Simulation summary

[MACE-MPA-0 (machine-learned potential)] europium(II) selenide (EuSe) (space group Fm3̄m): atomic volume = 28.7 Å3/atom; vs lab value: volume 29.66 Å³/atom (diffraction)
[PET-OMAD-S (machine-learned potential)] InScN₂ (space group P4/mmm): atomic volume = 11.9 Å3/atom